DFT (PBE) predicts that B2 HfRu (Pm-3m) has a D(E) averaged from about 0.2 eV below to about 0.2 eV above EF of 0.230 states/eV per atom, a mean Fermi speed of 6.858 10⁵ m/s, an isotropically averaged Drude plasma energy of 4.081 eV and a product of resistivity and electron mean free path, averaged over directions of 23.77 10⁻¹⁶ Ω m².
r2SCAN meta-GGA gives KLaHf2O6 (P4/mmm) a K0 of 183 GPa.
DFT (PBE) gives Ga3AlNSb3 (P3m1) an enthalpy of formation of 0.12 eV atom⁻¹.
PBE+D3(BJ) predicts that NbOI2 (C2) (-1% uniaxial strain along [001]) has a cell parameter a of 15.22 Å, a lattice parameter b of 3.893 Å, a c lattice constant of 7.436 Å, a D_calc of 5.669 g/cm3, a ⟨dNN⟩ of 2.340 Å and a shortest Nb nearest-neighbour distance of 1.853 Å. In the lab, NbOI2 (C2) shows a = 15.113, b = 3.939, c = 7.528 Å (single crystal, 296 K, single-crystal X-ray diffraction, on the paper's own axes).
LAK gives Ge2Sb2Se5 (Cm) (+1.6% biaxial strain in the (010) plane) a calculated Eg^dir of 0.366 eV.
GW (G0W0@PBE) predicts that MgZnO2 (P3m1) (+2% biaxial strain in the (0001) plane, other dimensions held) has a calculated Eg^dir of 3.239 eV. Experiment gives MgZnO2 (alloy, P63mc) a band gap of 4.5 eV (film).
DFT (PBE) predicts that Fe3Sn (Fm-3m) (remark: doubtful: it includes the strain energy of another functional's geometry) has an enthalpy of formation of 0.18 eV atom⁻¹.
DFT (PBE) predicts that FeCoSi4 (R-3m) (+2.4% biaxial strain in the (0001) plane) has a D(E) averaged from about 0.2 eV below to about 0.2 eV above EF of 0.593 states/eV per atom and a mean in-plane stress σ∥ (positive = tensile) of 6.462 GPa.
GFN1-xTB (tight binding) gives an isolated sheet of WSSe a directional harmonic mean hole mass ⟨1/mh*⟩⁻¹ of 0.752 m_e.
DFT (PBEsol) predicts that YAgOS (R3m) has a directional harmonic mean hole mass ⟨1/mh*⟩⁻¹ of 0.518 m_e.
r2SCAN meta-GGA predicts that ThGa (Pnma) (-0.75% uniaxial strain along [001]) has a D(E) averaged from about 0.4 eV below to about 0.4 eV above EF of 0.827 states/eV per atom, a strain energy of 0.557 meV per atom and a stress along the uniaxial loading direction (positive for tension) of -0.889 GPa.
DFT-LDA predicts that Ruddlesden-Popper Sr2TiO4 (I4/mmm) has a calculated band gap of 1.91 eV. Experiment gives it a band gap of 3.33 eV (Ruddlesden-Popper n=1 layered perovskite, tetragonal, powder, UV-Vis diffuse reflectance).
r2SCAN meta-GGA predicts that rock-salt YSb (Fm-3m) (at 4.5 GPa) has a volume per atom of 28.0 Å3/atom. As measured, YSb (Fm-3m) at ambient pressure has a volume of 29.28 Å³/atom (diffraction).
r2SCAN meta-GGA gives an isolated sheet of W3S4Se2 (+1.2% biaxial strain in its plane) a directional harmonic mean hole mass ⟨1/mh*⟩⁻¹ of 1.931 m_e, a strain energy of 4.544 meV per atom and a mean normal membrane stress (tension positive) of 2.046 N/m.
WC predicts that NaAuCl2 (P4/mmm) (remark: doubtful) has a D(E) averaged from about 0.2 eV below to about 0.2 eV above EF of 0.132 states/eV per atom.
DFT (PBE) predicts that Ga3Al2InN3P3 (P31m) has a G_Hill of 54.49 GPa, a Young's modulus (Voigt–Reuss–Hill average) of 139.2 GPa, a stiffness matrix element C11 of 177.9 GPa, a stiffness matrix element C12 of 72.26 GPa, a stiffness matrix element C13 of 54.49 GPa and a stiffness matrix element C33 of 217.5 GPa.
PBE+D3(BJ) gives ordered AlSe0.625S0.375 (P3m1) an enthalpy of formation of -0.75 eV atom⁻¹.
HSE06 hybrid DFT gives orthorhombic tridymite (SiO2) (C2221) (+1% biaxial strain in the (001) plane) a calculated band gap of 7.26 eV. When unstrained SiO2 (quartz, P3121) is measured, the band gap is 9.0 eV (approximate).
DFT (PBEsol) predicts that TiGeO4 (Cmmm) (at 2.5 GPa) (remark: doubtful) has a ⟨ε∞⟩ of 5.941.
r2SCAN meta-GGA predicts that HfGeO4 (P-42_1m) (remark: without LO-TO splitting) has a highest-frequency Γ mode without LO–TO splitting of 828 1/cm.
WC gives ScGaAl2O6 (R3) a calculated band gap of 4.03 eV.
DFT (PBE) gives lacunar spinel Mo4GaS8 (F-43m) (remark: doubtful) a D(E) averaged from about 0.4 eV below to about 0.4 eV above EF of 0.370 states/eV per atom.
DFT (PBE) gives Ta (Fm-3m) (remark: doubtful: the cell is unstable against strain in DFT) a stiffness matrix element C11 of 118.0 GPa, a stiffness matrix element C12 of 227.3 GPa and a stiffness matrix element C44 of 64.02 GPa.
SevenNet-l3i5 (machine-learned potential) predicts that Mg2CdZnO4 (P4/mmm) (remark: without LO-TO splitting) has a highest-frequency Γ mode without LO–TO splitting of 533 1/cm.
r2SCAN+rVV10 gives W2Mo3 (Fmmm) a D(E) averaged from about 0.2 eV below to about 0.2 eV above EF of 0.493 states/eV per atom.
DFT (PBE) predicts that In3GaAs2Sb2 (R3m) has a cell parameter a of 4.462 Å, a c lattice constant of 43.76 Å, a D_calc of 5.333 g/cm3, a ⟨dNN⟩ of 2.690 Å, a shortest Ga nearest-neighbour distance of 2.686 Å and a longest Ga bond length in the first coordination shell of 2.718 Å.
DFT (PBEsol) gives NiAl2 (Immm) (-0.8% biaxial strain in the (001) plane) a D(E) averaged from about 0.2 eV below to about 0.2 eV above EF of 0.281 states/eV per atom, a mean Fermi speed of 7.475 10⁵ m/s, a strain energy of 0.874 meV per atom and a mean in-plane stress σ∥ (positive = tensile) of -1.021 GPa.
DFT (PBE) gives AlAsO4 (P3_121) (+1.6% uniaxial strain along [0001]) a volume per atom of 14.7 Å3/atom. Experiment gives unstrained AlAsO4 (P3121) a volume of 13.68 Å³/atom (diffraction).
DFT (PBEsol) gives CaMg3H8 (Immm) (at 6 GPa) a volume per atom of 10.1 Å3/atom.
GFN1-xTB (tight binding) predicts that beta-Si3N4 (-0.8% biaxial strain in the (0001) plane) has a volume per atom of 11.2 Å3/atom. When unstrained Si3N4 (P63/m) is measured, the volume is 10.39 Å³/atom (150 K, diffraction).
DFT (PBEsol) gives wurtzite CdSe (P6_3mc) (at 2 GPa) a calculated band gap of 0.61 eV. As measured, CdSe (P63mc) at ambient pressure has a band gap of 1.7 eV (300 K).
PW91 predicts that TiSiC2 (P6_3mc) has a directional harmonic mean hole mass ⟨1/mh*⟩⁻¹ of 0.675 m_e.